First-principles data

| Formula | Symmetry | System | Functional | Remark | Computed electronic band gap [eV] | experiment |
|---|---|---|---|---|---|---|
| monoclinic CsBi4Te6 | C2/m | +1% (100) biaxial strain | hybrid DFT (HSE06) | - | 0.84 | unstrained CsBi4Te6 (C2/m): band gap 0.1 eV (approximate value) |
| tetragonal RbMnSe2 | I-4m2 | - | hybrid DFT (HSE06) | - | 0.00 | - |
| Sr4Al6O12Te | I-43m | - | DFT (r2SCAN) | - | 3.37 | - |
| C4H6Cl10Ge4 | P-1 | on the lattice of C4H6Cl10Si4 | DD-RSH-CAM | - | 7.22 | - |
| rhombohedral Ca4MgTe5 | R-3m | at a pressure of 3 GPa | hybrid DFT (HSE06) | - | 2.14 | - |
| orthorhombic CaI2 | Pnma | - | DD-r2SCANH | - | 5.70 | CaI2 (P-3m1): band gap 6.0 eV |
| orthorhombic Cu2InSn | Amm2 | - | r2SCAN+SOC | - | 0.00 | - |
| tetragonal CuIn3Sb2Se2 | P-4m2 | - | PBE0 | doubtful: the run may have ended in a false, metastable or unconverged electronic or spin state | 0.00 | - |
| tetragonal V3Nb2Al | P4/mmm | - | DFT (r2SCAN) | - | 0.00 | - |
| hexagonal ordered Hf0.5Zr0.5 | P-6m2 | +3% (0001) biaxial strain | DFT (r2SCAN) | - | 0.00 | - |
| tetragonal ZnPd2In | P4/mmm | - | hybrid DFT (HSE06) | - | 0.00 | - |
| RuAg2O5 | I4mm | - | HSE06+D3(BJ) | - | 0.00 | - |
| tetragonal Ba4SnCl10 | I4/m | - | M06-SX | - | 5.37 | - |
| rhombohedral KInC2O6 | R-3 | - | MN15 | - | 7.53 | - |
| LaCoPtSi2 | P4/nmm | spins ferromagnetic | OFR2 | - | 0.00 | - |
| V6O | P-31m | on the lattice of Fe6O | DFT-PBEsol | - | 0.00 | - |
| tetragonal Cr3NiN | P-4m2 | - | OFR2 | - | 0.00 | - |
| monoclinic Pb6S2SeTe3 | C2/m | - | r2SCAN0 | - | 1.79 | - |
| X2 phase Y2SiO5 | - | - | DFT-PBEsol | - | 4.83 | optical gap 6.69 eV (8 K) |
| orthorhombic ordered In0.25Al0.75Sb0.25As0.75 | Pmm2 | - | SCAN | - | 1.13 | - |
| tetragonal Cs2CuCl3Br | I4mm | - | DFT (r2SCAN) | - | 0.00 | - |
| orthorhombic NaIn2I3 | Immm | - | HISS+SOC | - | 2.26 | - |
| tetragonal MnPtAg2 | P4/mmm | at a pressure of 2.5 GPa | hybrid DFT (HSE06) | - | 0.00 | - |
| As4Te3S3 | Cm | +1.2% biaxial strain in the (001) plane | r2SCAN+D4 | - | 0.79 | - |
| tetragonal Ti2Cu2Co2ZnAl | P-4m2 | - | r2SCAN+rVV10 | - | 0.00 | - |
| SrCd2Sb2 | P-3m1 | on the lattice of SrCd2As2 | WC | - | 0.37 | - |
| trigonal Ta2GeSeTe | P3m1 | - | HSE06+D3(BJ) | - | 0.00 | - |
| trigonal CsKTeF6 | P312 | applied [0001]–[11-20] shear of +2.4% | DD-RSH-CAM | - | 8.45 | - |
| C6H3F3 | C2/c | at 3 GPa | MN12-SX | - | 5.41 | - |
| tetragonal TiPt7 | I4/mmm | - | BEEF-vdW | - | 0.00 | - |
| cubic NpN | Fm-3m | - | DFT-PBEsol | - | 0.00 | band gap 0 eV (NaCl type, metallic, no gap) |
| trigonal AuNi2InSn4 | P-3m1 | - | hybrid DFT (HSE06) | - | 0.00 | - |